DFT results

LiMgPt (F-43m) / DFT-r2SCAN / magnetization M: 0.00 μB/atom
MgAl<sub>2</sub>Se<sub>4</sub> (R-3m) / r²SCAN+rVV10 / heat of formation: -1.13 eV per atom
SrGaAlO<sub>4</sub> (P2<sub>1</sub>) / DFT-r2SCAN / hole effective mass in the heaviest direction: 24.67 m0 / energy separation between the highest and second-highest valence bands at the VBM k-point: 0.08 eV / minimum energy separation to the next conduction band for states near the CBM: 2.03 eV / smallest energy separation to the next band among states near the valence band maximum: 0.00 eV / abs(E<sub>c</sub>↑ − E<sub>c</sub>↓): 0.00 eV / depth of the highest opposite-spin valence state below the valence band maximum: 0.00 eV
LiCaFeAs<sub>2</sub> (P2/m) / r²SCAN, averaged at 300 K / average effective mass of holes: 0.63 m0
rock-salt thallous bromide / rev-vdW-DF2 / V/N: 36.7 Å3/atom; vs experiment: TlBr (Pm-3m): volume 31.52 Å³/atom (diffraction)
arsenic(III) selenide (R-3m) / DFT-HSE06 / calculated electronic band gap: 0.81 eV; vs experiment: As2Se3 (amorphous): optical gap 1.73 eV (300 K, bulk glass)
Li5Pt3Sb3 (I-4m2) / r²SCAN, for the best-conducting or the mean polarisation / first plasmon energy E<sub>p</sub> (best-conducting or mean polarisation): 2.47 eV
strontium nitride hydride (R-3m) / DFT-HSE06 / calculated electronic band gap: 2.76 eV
uranyl metavanadate (Pnma) / r²SCAN+rVV10 / V/N: 14.7 Å3/atom; vs experiment: volume 15.90 Å³/atom (diffraction)
NaAsSe<sub>2</sub> (Pm) / DFT-r2SCAN / magnetization M: 0.00 μB/atom
Lu<sub>2</sub>NCl<sub>2</sub> (P-3m1) / rev-vdW-DF2 / decomposition energy ΔE<sub>d</sub> (compound minus competing phases): -45 meV per atom / electronic density of states at the Fermi level N(E<sub>F</sub>): 0.23 per eV per atom
MgZn<sub>2</sub>As<sub>2</sub> (P-3m1) / r²SCAN+rVV10 / V/N: 18.8 Å3/atom
CsKSe<sub>3</sub> (Cmc2<sub>1</sub>) / r²SCAN+rVV10 / magnetization M: 0.00 μB/atom
BaNi<sub>2</sub>Ge<sub>2</sub> (Pnma) / PBEsol, at 300 K with vibrations / mean atomic volume at T = 300 K from the PBEsol functional with lattice vibrations: 19.97 Å3/atom
GdCo<sub>2</sub>B<sub>6</sub> (Immm) / a learned potential, quasi-harmonic to first order, on a structure that the potential relaxed and DFT didn't / thermal expansion coefficient along the c axis at 300 K from a machine-learned potential: 6.8 10⁻⁶/K
CuBe2InTe4 (I-42m) / DFT-r2SCAN / density: 5.56 g/cm^3 / decomposition energy ΔE<sub>d</sub> (compound minus competing phases): 36 meV per atom / cohesive energy: 3.25 eV per atom